First-principles data

With PET-OMat-S (machine-learned potential), we obtain for Cd1 Pb1 S1 Se1 (P63mc) an atomic volume of 33 A^3/atom.
With MACE-MPA-0 (machine-learned potential), we obtain for Hf2 N3 Ti2 (Imm2) a Voigt–Reuss–Hill shear modulus of 134.0 GPa, a Young's modulus E in the Hill approximation of 338.8 GPa, a Poisson's ratio νH in the Hill approximation of 0.264, a vL (polycrystal) of 6.588 km s⁻¹, a transverse elastic wave velocity in the polycrystal of 3.732 km s⁻¹ and a θD from elastic constants of 536.8 K.
With PBEsol+DMFT, we obtain for HfRuIrGa (F-43m) a largest long-lived d-shell local moment in the paramagnetic state of 0.046 μ_B, an instantaneous d-shell moment (maximum over sites) of 1.426 μ_B and a quasiparticle mass enhancement factor m*/mb of 1.085.
Calculations on In1 Lu1 Nb2 O8 (Cm) with r2SCAN yield an effective mass of electrons of 1.47 m₀.
Experiment gives TiNI (Pmmn) a volume of 20.68 Å³/atom (diffraction). Calculations on TiNI (P4/nmm) with r²SCAN+D3(BJ) yield an atomic volume of 19 A^3/atom.
With SevenNet-l3i5 (machine-learned potential), we obtain for lithium hexafluoroplumbate (Li2PbF6) (P-31m) (remark: without LO-TO splitting) a highest optical phonon frequency at Γ of 489 cm^-1.
Measurements on InCl (P213) find a volume of 29.56 Å³/atom (diffraction). Calculations on indium(I) chloride (InCl) (Cmcm) with rev-vdW-DF2 yield an atomic volume of 29 A^3/atom.
With r2SCAN, we obtain for In5As2Sb3 (R3m) (remark: without LO-TO splitting) a highest optical phonon frequency at Γ of 213 cm^-1.
With HSEsol, we obtain for Ga1 In2 Zr3 (P4/mmm) a density of electronic states g(E) within roughly 0.2 eV on either side of the Fermi level of 0.502 states/eV per atom.
With HSE06, we obtain for W4Ru3 (R3m) a formation energy of 0.2 eV atom⁻¹.
With PBEsol, we obtain for Ca1 Li1 Mg1 (I4mm) a θD from elastic constants of 330.0 K.
With PET-MAD-S 1.6 (machine-learned potential), we obtain for Al1 Nb1 Rh2 (Fm-3m) a wavenumber of the lowest-lying optical phonon at the Brillouin zone centre (negative if imaginary) of -47.84 cm^-1.
Calculations on Co9NiIr2 (P-62m) with HSE06 yield a computed energy band gap of 0.0 eV.
As measured, NaO (P-62m) at ambient pressure has a density of 2.61 g/cm³. With r2SCAN, we obtain for NaO (P63/mmc) (at 3 GPa) a unit-cell edge length a of 3.635 Å, a c-axis length of 8.086 Å, a theoretical density of 2.799 g/cm^3, a nearest-neighbor distance averaged over all atoms of 1.942 Å, a min. O–1NN distance of 1.545 Å and a maximum distance from O to its first-shell neighbors of 1.545 Å.
With PET-MAD-S 1.6 (machine-learned potential), we obtain for In4GaSb5 (I-4) an incompressibility of 44 GPa.
Calculations on Pd1 Ru1 V6 (Pm-3) with SevenNet-0 (machine-learned potential) yield an incompressibility of 201 GPa.
Calculations on As1 Ni1 Ti1 (P63/mmc) with PBEsol yield a density of electronic states g(E) within roughly 0.2 eV on either side of the Fermi level of 0.780 states/eV per atom.
With HISS, we obtain for Ta2Nb2Pt (Cm) (+3.6% uniaxial strain along [010], other dimensions held) a density of electronic states g(E) within roughly 0.2 eV on either side of the Fermi level of 0.582 states/eV per atom, a strain energy of 20.05 meV/atom and a σ (uniaxial, tension positive) of 10.22 GPa.
With r2SCAN, we obtain for Cd1 Mg2 P2 (P3m1) an effective mass of electrons of 0.25 m₀.
With PET-MAD-S 1.6 (machine-learned potential), we obtain for L12 Pd3Sn (Pm-3m) (remark: without LO-TO splitting) a highest optical phonon frequency at Γ of 189 cm^-1.
Calculations on B5N3PAs (Imm2) (at 2 GPa) with PET-OMat-S (machine-learned potential) yield a lattice thermal conductivity (κxx + κyy + κzz)/3 at room temperature of 66.46 W/m-K and an isotropic average of the lattice thermal conductivity tensor at room temperature in the absence of isotopic disorder of 69.58 W/m-K.
Calculations on Ba1 Bi2 Hf1 (R-3m) with v2-sregTM yield a density of electronic states g(E) within roughly 0.2 eV on either side of the Fermi level of 0.229 states/eV per atom and an average Fermi velocity of 5.533 10⁵ m/s.
Calculations on Mg2 Pd2 Sn1 (Immm) with HISS yield a wavenumber of the lowest-lying optical phonon at the Brillouin zone centre (negative if imaginary) of 49.05 cm^-1.
Calculations on Co6 Sc3 Ti2 Zr1 (Cmmm) with PBEsol yield an atomic volume of 14 A^3/atom.
With r²SCAN+rVV10, we obtain for Hf1 O6 Si1 Sn2 (R3) (-1% biaxial strain in the (0001) plane) a computed lowest direct band-gap energy E_dir of 3.555 eV.
Calculations on Cu2Hg2In2TeS5 (P1) with HISS+SOC yield an atomic volume of 24 A^3/atom.
Calculations on Pb2 S1 Se2 Sn2 Te1 (Cm) (+2% biaxial strain in the (001) plane) with HSE06 yield a strain perpendicular to the (001) plane of -2.250 %.
Calculations on Rb1 Sc1 Se1 Te1 (P1) with PBEsol yield an incompressibility of 36 GPa.
With OFR2, we obtain for Ti2AlC (R-3m) an atomic volume of 14 A^3/atom.
With WC, we obtain for Pd1 Rh2 Ti1 (P4/mmm) an atomic volume of 14 A^3/atom.
Calculations on Ag1 As1 Na2 Te4 (I-4) with BEEF-vdW yield a formation energy of -0.3 eV atom⁻¹.
With PBEsol, we obtain for Co1 Ni1 Si2 (P4mm) an atomic volume of 11 A^3/atom.